Computed values

At the GW (G0W0@HSE06) level, BaSrW2O8 [I-4] shows a calculated bandgap of 7.2 eV.

At the r²SCAN level, the W$_{\mathrm{Pu}}$ defect in C15 PuIr$_{2}$ (1/8 substitution) (remark: doubtful: it includes the strain energy of another functional's geometry) shows a substitution energy E$_{sub}$ of 3.9 eV.

According to r²SCAN, LaTaN$_{2}$O [Fmmm, #69] has an E$_{onset}$ (α = 10 μm⁻¹) of 1.805 eV, a reflectivity R(λ = 589 nm) of 31.15 %, a n(589 nm) of 3.359, an optical extinction coefficient at a wavelength of 589 nm of 0.718, a n(193 nm) of 2.231 and an optical extinction coefficient at a wavelength of 193 nm of 1.082.

According to PET-OMAD-S (machine-learned potential), Cd4GaP7 [P1] (close pair) has an energy change ΔE on forming the pair from isolated defects of 0.268 eV.

At the r²SCAN level, the (10$\bar{1}$1) surface of HfTi$_{6}$Sn$_{4}$ [R$\bar{3}$m, #166] (film thickness 14.3 Å) shows a near-Fermi-level density of states (DOS, window half-width ≈ 0.2 eV) of 0.963 states/eV per atom.

According to TASK, a sheet of Re2S3Se [P-1] (2 layers) has an electron affinity (EA) of 4.4 eV.

At the LDA level, a sheet of ordered Hf$_{0.6}$Zr$_{0.4}$Se$_{2}$ shows a calculated widest band gap in the vicinity of the Fermi level of 0.497 eV and a calculated gap between the highest occupied and lowest unoccupied levels of 0.497 eV.

According to HSE06, the (110) surface of CaAuAgIn [F$\bar{4}$3m, #216] (film thickness 9.8 Å) has a workfunction of 3.2 eV.

According to HSE06, the (010) surface of CoGa2 [Cmcm] (12.6 Å film) has a calculated bandgap of 0.0 eV.

At the PBEsol+SOC level, vanadium dioxide [Cmcm, #63] shows a near-Fermi-level density of states (DOS, window half-width ≈ 0.4 eV) of 0.453 states/eV per atom, a max. atomic spin moment m$_{s}$ of 1.643 Bohr magnetons and a maximum absolute site-resolved orbital moment m$_{orb}$ of 0.042 Bohr magnetons.

At the HSE06 level, a (010) film of ordered Hg$_{0.75}$Zn$_{0.25}$S (approximately 8 Å thick, indexed in the unit cell of the ordered structure) shows an electron affinity (EA) of 4.3 eV.

At the HSEsol level, the (10$\bar{1}$0) surface of CsNiI$_{3}$ [P6$_{3}$/mmc, #194] (film thickness 13.7 Å) (remark: not the ground state) shows a calculated bandgap of 2.4 eV. As measured, bulk CsNiI3 (P63/mmc) has an optical gap of 1.47 eV (powder, diffuse reflectance).

According to r²SCAN, the neutral C$_{\mathrm{i}}$ defect in Ca$_{2}$PtPd$_{3}$Al$_{4}$ [P$\bar{4}$m2, #115] (relative to the pure elements, supercell of 30 atoms) has a defect formation energy of 2.2 eV.

According to optB86b-vdW, Mg$_{2}$WRh$_{3}$ [P4/mmm, #123] has a near-Fermi-level density of states (DOS, window half-width ≈ 0.4 eV) of 0.622 states/eV per atom.

At the HSE06 level, the neutral Pt$_{\mathrm{V}}$ defect in Hf$_{2}$V$_{3}$Pt [R$\bar{3}$m, #166] (relative to the pure elements, supercell of 24 atoms) (remark: doubtful: it includes the strain energy of another functional's geometry) shows a defect formation energy of -1.6 eV.

At the PBEsol level, the (11$\bar{2}$0) surface of SrAuAs [P$\bar{6}$m2, #187] (film thickness 6.6 Å) shows a workfunction of 3.6 eV.